{"formula": "CdGd3O", "sg": "R-3m", "xc": "r2SCAN", "bulk modulus [GPa]": 78}
{"formula": "Co4CuAl5", "sg": "R-3m", "case": "+3% biaxial strain in the (0001) plane, other dimensions held", "xc": "v2-sregTM", "density of states within about 0.2 eV of the Fermi level [states/eV per atom]": 0.629}
{"formula": "Al5MoRh4", "sg": "P4/mmm", "case": "same cell size and shape as Ti5MoRh4", "xc": "PBEsol", "elastic constant C44 [GPa]": 87.88, "largest spin moment on one atom [μB]": 0.558}
{"formula": "Al2InPtSb2Sr3", "sg": "Amm2", "xc": "PET-OMAD-S (machine-learned potential)", "bulk modulus [GPa]": 49}
{"formula": "PbS", "sg": "Cmcm", "xc": "LDA", "remark": "doubtful", "extinction coefficient at 589 nm": 1.360}
{"formula": "BaGd2Te3", "sg": "C2/m", "xc": "HSE06", "formation energy [eV per atom]": -1.7}
{"formula": "CaO4V2", "sg": "Pnma", "xc": "r2SCAN", "volume [Å³ per atom]": 11, "experiment": "volume 10.54 Å³/atom (diffraction)"}
{"formula": "NiAl3", "sg": "Pmmm", "case": "-1.6% biaxial strain in the (001) plane", "xc": "LDA", "volume [Å³ per atom]": 13}
{"formula": "As2Mo2P", "sg": "Cm", "xc": "r2SCAN", "lattice constant a [Å]": 18.12, "lattice constant b [Å]": 3.385, "lattice constant c [Å]": 5.868, "density [g/cm³]": 7.268, "mean distance to the nearest neighbour [Å]": 2.427, "β of the conventional cell [°]": 108.9}
{"formula": "Bi2Sb4SeTe8", "sg": "Cm", "case": "ε_biax = +2.4% in the (001) plane", "xc": "HSE06+D3", "volume [Å³ per atom]": 33}
{"formula": "HfMn2Zn3", "sg": "P4/mmm", "xc": "PBEsol", "density of states within about 0.4 eV of the Fermi level [states/eV per atom]": 0.657, "largest spin moment on one atom [μB]": 3.268}
{"formula": "Au3In2Ni4", "sg": "C2/m", "case": "ε_biax = +1% in the (001) plane", "xc": "PBEsol", "density of states within about 0.2 eV of the Fermi level [states/eV per atom]": 0.566, "energy relative to the unstrained cell [meV/atom]": 2.337, "mean in-plane stress, positive in tension [GPa]": 2.442}
{"formula": "Rb5RhTeO2", "sg": "P4/mmm", "xc": "SevenNet-l3i5+D3(BJ) (machine-learned potential)", "formation energy [eV per atom]": -1.0}
{"formula": "hexagonal WSi2", "sg": "P6222", "xc": "vdW-DF2", "remark": "doubtful: the gap is so narrow that the bands may be crossed or inverted", "theoretical smallest direct gap [eV]": 0.660}
{"formula": "IrMg2RhZn4", "sg": "Amm2", "xc": "r²SCAN+D3(BJ)-ATM+SOC", "remark": "doubtful: it includes the strain energy of another functional's geometry", "formation energy [eV per atom]": -0.2}
{"formula": "CTe2", "sg": "Pbcn", "case": "ε_biax = +1.6% in the (001) plane", "xc": "rVV10", "remark": "doubtful", "electron effective mass [electron masses]": 0.66}
{"formula": "Mg2SiTe4", "sg": "I-42m", "xc": "SevenNet-l3i5+D3(BJ) (machine-learned potential)", "volume [Å³ per atom]": 33}
{"formula": "C4H12F4O2S2Ge2", "sg": "P-1", "case": "under an applied pressure of 4.5 GPa", "xc": "r²SCAN+rVV10", "hole mass (harmonic mean over directions) [m_e]": 1.674}
{"formula": "AlIn7N4P4", "sg": "P3m1", "xc": "HSE06", "theoretical band gap [eV]": 0.0}
{"formula": "Al2AuCuS4", "sg": "I-4", "case": "under an applied pressure of 2 GPa", "xc": "PBE0", "theoretical band gap [eV]": 3.3}
{"formula": "PbFCl-type ClGdO", "case": "-1.5% axial strain in the [001] direction", "xc": "HSE06", "theoretical band gap [eV]": 6.0}
{"formula": "C2N2Te3", "sg": "Pnma", "case": "+1.2% biaxial strain in the (100) plane", "xc": "r²SCAN+D3(BJ)", "remark": "doubtful", "hole mass (harmonic mean over directions) [m_e]": 0.925}
{"formula": "C16H22N2O4S", "sg": "P1", "xc": "HISS", "theoretical smallest direct gap [eV]": 2.914, "hole mass (harmonic mean over directions) [m_e]": 1.960}
{"formula": "C2TiV2", "sg": "Immm", "xc": "HSE06", "theoretical band gap [eV]": 0.0}